Computed values

Li1 Mn1 Ni1 Sn1 (space group F-43m)
functional: DFT (r2SCAN)
volume: 14.2 Å³ per atom

CmSeI (space group Pmmn)
functional: r2SCAN+rVV10
volume: 36.7 Å³ per atom

CoTcO3 (space group R32)
functional: DFT (r2SCAN)
volume: 10.6 Å³ per atom

Ni2SiS4 (space group Fd-3m)
functional: DFT (r2SCAN)
volume: 16.4 Å³ per atom

HfMnZn2 (space group Pmn21)
functional: DFT (r2SCAN)
volume: 15.8 Å³ per atom

Co1 N3 Sr4 (space group P-6m2)
functional: DFT (r2SCAN)
volume: 24.3 Å³ per atom

Fe4Al2GeSi (space group P1)
functional: DFT (r2SCAN)
volume: 12.3 Å³ per atom

FeIn2GaAlO6N (space group P63mc)
functional: r2SCAN+U
volume: 11.3 Å³ per atom

Ge1 In1 (space group P-1)
functional: DFT (r2SCAN)
volume: 25.3 Å³ per atom

Au1 Ga1 S2 (space group Ibam)
functional: r2SCAN+rVV10
volume: 21.5 Å³ per atom

In1 Mg1 N1 (space group I-4m2)
functional: DFT (r2SCAN)
volume: 17.2 Å³ per atom

chalcopyrite ZnSnP2 (space group I-42d)
functional: r2SCAN+rVV10
volume: 22.4 Å³ per atom

BaZnTi2N4 (space group Pc)
functional: r2SCAN+rVV10
volume: 13.6 Å³ per atom

S5 Si1 Sr2 Zn1 (space group P2_1/c)
functional: DFT (r2SCAN)
volume: 23.2 Å³ per atom

Mo1 S4 Sb1 (space group P3)
functional: r2SCAN+rVV10
volume: 21.7 Å³ per atom

GaSnSbSe5 (space group P21/m)
functional: r2SCAN+rVV10
volume: 26.6 Å³ per atom

K1 Mo2 O8 Y1 (space group Pbcn)
functional: r2SCAN+rVV10
volume: 15.0 Å³ per atom

Cu1 Fe1 Hf2 O6 (space group P-31m)
functional: r2SCAN+U
volume: 12.8 Å³ per atom

Ir1 La2 Mn1 N4 (space group I4_1/a)
functional: DFT (r2SCAN)
volume: 14.4 Å³ per atom

Ga2O3 (space group Cc)
functional: DFT (r2SCAN)
volume: 14.0 Å³ per atom
observed: Ga2O3 (C2/m): volume = 10.44 Å³/atom (273 K, diffraction)

Ni5 P1 Si2 Sr1 (space group Cmcm)
functional: DFT (r2SCAN)
volume: 13.8 Å³ per atom

P2 S6 Zr1 (space group C2/m)
functional: r2SCAN+rVV10
volume: 24.6 Å³ per atom

Fe3 H1 (space group P-4m2)
functional: DFT (r2SCAN)
volume: 9.5 Å³ per atom

Gd1 Ni1 O2 (space group C2/m)
functional: r2SCAN+U
volume: 16.1 Å³ per atom